formula  space group  case  measured  method  remark  result
ordered Mg0.5Zn0.5Cl2  P-4m2, #115  Se replacing Cl (next to 2 Zn), 6.25% Se doping  -  r²SCAN+D3(BJ)  -  computed largest energy gap near the Fermi level 2.611 eV; computed HOMO-LUMO energy gap ΔEHL 1.255 eV
MgSnN2  P3m1  neutral N vacancy (next to 1 Mg and 3 Sn), under -2% of biaxial strain in the (0001) plane, 36-atom cell  -  PBE  -  average outward breathing displacement of the defect's nearest neighbours -0.025 Å; greatest distance moved by any host atom 0.132 Å
Sn2Ge2Se3Te  Pm, #6  -  -  LDA  -  bulk modulus B 36 GPa
Zn3GaAlN4  Cc  -  -  PET-OMAD-S+D3(BJ) (machine-learned potential)  -  shear modulus (VRH average) 27.73 GPa; E_Hill 76.24 GPa; Poisson's ratio from the Hill-averaged bulk and shear moduli 0.374; polycrystalline longitudinal elastic wave velocity vl 5.452 km s⁻¹; vt (polycrystal) 2.442 km s⁻¹; θD from the mean sound velocity 341.6 K
MgO (magnesium oxide)  P42/mnm, #136  (100) surface, d_slab = 13.9 Å  MgO (phase not stated): surface energy = 1.2 J/m² ((100) face, 77 K)  AM05  doubtful: it includes the strain energy of another functional's geometry  surface energy σ 1.05 J/m2
ScBiO2Se  Cmcm, #63  -  -  r²SCAN  doubtful: the cell and its end members may not have kept one structure  E_mix (ref. Bi2O2Se and Sc2O2Se, both I4/mmm) 42.15 meV/atom
tetragonal tin monophosphide  -  (110) surface, d_slab = 5.4 Å  -  WC  doubtful: it includes the strain energy of another functional's geometry  surface energy σ 0.47 J/m2
Hf2NbTi2C5  Imm2, #44  (010) surface, d_slab = 6.7 Å  -  PBEsol  -  work function Φ 3.93 eV
MgAg2Cd  Fm-3m  neutral Mg vacancy, 32-atom cell  -  PBEsol  -  average outward breathing displacement of the defect's nearest neighbours -0.094 Å; greatest distance moved by any host atom 0.094 Å
GeSi7  P-43m  neutral Si interstitial, 32-atom cell  -  PBEsol  -  computed largest energy gap near the Fermi level 0.326 eV; computed HOMO-LUMO energy gap ΔEHL 0.000 eV
GeSiC  C2/m, #12  (010) surface, d_slab = 5.1 Å  -  SevenNet-0 (machine-learned potential)  -  surface energy σ 0.55 J/m2
Ti  Fm-3m  (110) surface, 8.6 Å film  Ti (P63/mmc): work function = 4.16 eV (mean of literature values)  PBE  -  work function Φ 3.29 eV
zinc-blende gallium phosphide  F-43m, #216  Te replacing P, 1-in-16 replacement  -  PBE+D3(BJ)  -  ΔE_sub 1.51 eV
LaCu2Sn2  P4/nmm, #129  (100) surface, d_slab = 8.9 Å  -  PBEsol  -  work function Φ 4.09 eV
In2GaAlSb4  P-42m, #111  -  -  PBE  -  bulk modulus B 42 GPa
Mg2Zn  C2/m  (001) surface, 7.1 Å film  -  PBEsol  doubtful: the k-mesh, or the interpolation on it, may be too coarse  mean density of states in a window of roughly ±0.2 eV centred on EF 0.472 states/eV per atom
cubic perovskite cesium lead bromide  -  -  -  PBEsol  -  computed band-gap energy 1.36 eV
LaRuSi3  I4mm, #107  (100) surface, d_slab = 4.3 Å  -  rev-vdW-DF2  -  mean density of states in a window of roughly ±0.2 eV centred on EF 0.627 states/eV per atom
ZrBr (zirconium monobromide)  R-3m, #166  atomically thin sheet, number of layers: 1  -  PBEsol  doubtful  mean density of states in a window of roughly ±0.2 eV centred on EF 0.202 states/eV per atom
ordered ZnSe0.5Te0.5  R3m, #160  -  ZnSe0.5Te0.5 (alloy, F-43m): band gap = 2.3 eV  GLLB-SC  -  computed smallest valence-to-conduction band gap at the same k-point 1.124 eV
PdSe (palladium(II) selenide)  P63/mmc, #194  (10-10) surface, d_slab = 9.9 Å  PdSe (B34, P42/m): band gap = 0.2 eV (polycrystal, thermal gap, n-type)  PW91  -  computed band-gap energy 0.00 eV
NiCuAl  P3m1  -  -  PBE  -  mean density of states in a window of roughly ±0.4 eV centred on EF 0.600 states/eV per atom
ordered Sn0.5Ge0.5O2  Cmmm, #65  -  -  PBE+D3(BJ)  -  computed band-gap energy 0.83 eV
Be3Cu  C2/m  -  -  LDA  -  minimum interatomic distance 2.164 Å
ilmenite-type MnNiO3  R-3  Cd substituting for Ni, 1 in 8  -  PBEsol  -  total magnetization of the cell 9.999 μB; highest spin moment of any atom 2.535 μB
D03 Cu3Al  Fm-3m  Ni substituting for Cu (next to 4 Al and 4 Cu), 1 in 24  -  LDA  -  lattice parameter a 5.690 Å; mean distance between the dopant and its 8 nearest neighbours 2.442 Å; ΔV_atom/V_atom -0.182 %
cubic lanthanum dihydride  -  -  formation enthalpy = -48.3 kcal/mol, or -0.698 eV/atom (298 K)  PBEsol  -  enthalpy of formation -0.67 eV/atom
CrMnSb2  Pnnm  -  -  LDA  -  mean density of states in a window of roughly ±0.4 eV centred on EF 0.548 states/eV per atom; spin polarization near EF 15.05 %; highest spin moment of any atom 3.848 μB
HfSiO4  Cmmm  Y substituting for Hf, 1 in 4  undoped HfSiO4 (amorphous): band gap = 6.0 eV  PBE  -  computed largest energy gap near the Fermi level 2.135 eV; computed HOMO-LUMO energy gap ΔEHL 0.000 eV
TiGeO4  Cmmm, #65  (010) surface, d_slab = 6.5 Å  -  LAK  -  VBM depth below vacuum 8.27 eV
L12 PdCu3  Pm-3m, #221  -  volume = 12.56 Å³/atom (diffraction)  PBEsol  -  V/N 12.2 A^3/atom
Pb2SSe  P2/m  (110) surface, 11.0 Å film  bulk PbS0.5Se0.5 (alloy, Fm-3m): band gap = 0.33 eV (300 K)  r²SCAN  -  computed band-gap energy 0.99 eV